rhombohedral Ni3SeO6 (R3) by PBEsol (remark: not the ground state) → largest spin moment on one atom 1.540 μB
orthorhombic GeSi2 (Imma) by PBEsol → lattice constant a 3.901 Å, lattice constant b 11.71 Å, lattice constant c 5.515 Å, density 3.397 g/cm³, mean distance to the nearest neighbour 2.372 Å, shortest distance from Si to its first shell of neighbours 2.354 Å
trigonal MgCdHgSe3 (P3m1) by PBEsol → calculated band gap 0.2 eV
AgZn3 (P-6m2), +3.6% biaxial strain in the (0001) plane by PBE → lattice constant a 2.964 Å, lattice constant c 8.541 Å, density 7.767 g/cm³, mean distance to the nearest neighbour 2.717 Å, shortest distance from Ag to its first shell of neighbours 2.776 Å, longest distance from Ag to its first shell of neighbours 2.964 Å
tetragonal SnSi2Ge3 (I-4m2), -0.75% isotropic strain within the (001) plane by GFN1-xTB (tight binding) → volume 24 Å³ per atom
Fe6PtNi (P4/mmm) by SCAN (remark: doubtful: it includes the strain energy of another functional's geometry) → energy of formation -0.2 eV per atom
rhombohedral VGe2Sb (R3m), -0.8% isotropic strain within the (0001) plane by PET-OMAD-S (machine-learned potential) → volume 19 Å³ per atom
BiCuSeO (P4/nmm) by LDA → volume 17 Å³ per atom
orthorhombic AgNiCu2Al4 (Pmmm) by PET-OMat-S (machine-learned potential) → bulk modulus 118 GPa
hexagonal MnFeGe2 (P6/mmm), +0.5% isotropic strain within the (0001) plane by LDA → lattice constant a 4.921 Å, lattice constant c 7.856 Å, density 7.743 g/cm³, mean distance to the nearest neighbour 2.428 Å, shortest distance from Ge to its first shell of neighbours 2.419 Å, longest distance from Ge to its first shell of neighbours 2.460 Å
tetragonal YBiO4 (I4_1/amd) by r²SCAN (remark: doubtful: it includes the strain energy of another functional's geometry) → energy of formation -2.0 eV per atom
orthorhombic Hf4ZrN5 (Immm) by PET-MAD-S 1.6 (machine-learned potential) → volume 12 Å³ per atom
tetragonal Li3AuI4 (I4/mmm) by PET-MAD-S 1.6 (machine-learned potential) (remark: without LO-TO splitting) → top optical phonon 203 cm⁻¹
NaCl-type CdTe by LDA → density of states at the Fermi level 0.498 states/eV per atom, mean Fermi velocity 6.084 10⁵ m/s, shear modulus (Hill average) 25.31 GPa, Young's modulus (Hill average) 67.27 GPa, elastic constant C11 121.9 GPa, elastic constant C12 37.32 GPa [lab value: CdTe (F-43m): shear modulus 14.2 GPa; CdTe (cubic, F-43m): Young's modulus 36.52 GPa]
L10 PtZn (P4/mmm) by PBEsol → energy of formation -0.6 eV per atom
trigonal Cd4SSe2Te (P3m1) by HSE06 → calculated smallest direct gap 0.907 eV
monoclinic ZrPt2NiGe4 (Pm), -2% uniaxial strain parallel to [010] by PET-OMat-S (machine-learned potential) → volume 17 Å³ per atom
orthorhombic WPtSi (Pnma) by PET-OMAD-S (machine-learned potential) → volume 14 Å³ per atom
NaLaZr2O6 (P4/mmm) by MACE-MPA-0 (machine-learned potential) → bulk modulus 166 GPa
AuSbS2 (P4mm), +2.4% uniaxial strain along [110] by revPBE+D3(BJ) → lowest optical phonon at the zone centre (negative if imaginary) 61.37 cm⁻¹
cubic perovskite PbSnO3 by GW (G0W0@PBE) → calculated band gap 3.1 eV [lab value: PbSnO3 (Fd-3m): band gap 2.8 eV (powder, UV-vis diffuse reflectance)]
half-Heusler TiCoSb (F-43m) by PBE → lowest optical phonon at the zone centre (negative if imaginary) 227.4 cm⁻¹, mean electronic relative permittivity 20.39, long-wavelength refractive index (mean over directions) 4.516, birefringence (extraordinary less ordinary index) 0.000
monoclinic Y4SbO4Cl (P2/m) by MACE-MPA-0 (machine-learned potential) → energy of formation -3.0 eV per atom
rhombohedral Zr2Ni8AgGa (R3m) by SevenNet-l3i5 (machine-learned potential) → bulk modulus 194 GPa
orthorhombic PbTiO3 (Amm2) by PBE → energy of formation -2.3 eV per atom [lab value: PbTiO3 (P4mm): formation enthalpy -1195 kJ/mol, or -2.4765 eV/atom (298 K)]
trigonal Zn6S3SeTe2 (P3m1) by PET-OMat-S (machine-learned potential) → bulk modulus 54 GPa
L12 PdFe3 (Pm-3m) by PBEsol → net moment 2.1 μB per atom
cubic Sr4GeBr4 (P-43m) by PBEsol (remark: without LO-TO splitting) → top optical phonon 155 cm⁻¹
tetragonal GeSiC2 (P-4m2), -2.25% isotropic strain within the (001) plane by PBE+D3 → hole mass (harmonic mean over directions) 0.427 m_e
cubic TiOs (Pm-3m), at the lattice parameters of HfOs by PBE (remark: without LO-TO splitting) → top optical phonon 132 cm⁻¹
monoclinic Hf6CoNi3Si6 (Cm), +1.5% isotropic strain within the (001) plane by PW91 → density of states within about 0.4 eV of the Fermi level 0.523 states/eV per atom
LiIO3 (P63), -2% biaxial strain in the (0001) plane by PW91 → energy relative to the unstrained cell 4.068 meV/atom, mean in-plane stress, positive in tension -2.625 GPa